Simulation summary

TASK predicts that a nanosheet of W2SeTe3 (space group P2_1/m, no. 11) (2L) has a VBM depth below vacuum of 4.41 eV. r2SCAN predicts that Al_Ge (site 2 of 2) in V12SnGe3 (space group Pmmm, no. 47) (1 out of 6) has a substitutional energy of 0.83 eV. r2SCAN+SOC gives the (110) surface of MgScRhPt (space group F-43m) (6.7 Å film) a workfunction of 4.19 eV. In the lab, YbAu3 (Pmmn) shows a = 4.928, b = 5.98, c = 5.077 Å (diffraction, on the paper's own axes). r2SCAN predicts that YbAu3 (space group Pmmn) (remark: doubtful) has a unit-cell edge length a of 4.970 Å, a b of 6.049 Å, a unit-cell parameter c of 5.215 Å, a mean nearest-neighbour distance of 2.962 Å and a min. internuclear distance of 2.951 Å. HSE06 gives Hf substituting for Nb (next to 3 S and 3 Se) in Li2Nb2Se3S (space group P3m1) (1 in 8) (remark: doubtful: it includes the strain energy of another functional's geometry) a substitutional energy of -0.69 eV. HSE06 predicts that Zn_Cu in Zr3PdCu2Al3 (space group P-62m, no. 189) (1 out of 12) has a DOS near EF (about ±0.4 eV) of 0.378 states/eV per atom. PET-MAD-S 1.6+D3(BJ) (machine-learned potential) gives Al substituting for In (next to 4 As) in In2Ga5P2As5 (space group P1) (1 in 4) a substitutional energy of -0.54 eV. r2SCAN gives TaMoN (space group Cm, no. 8) a min. internuclear distance of 2.140 Å.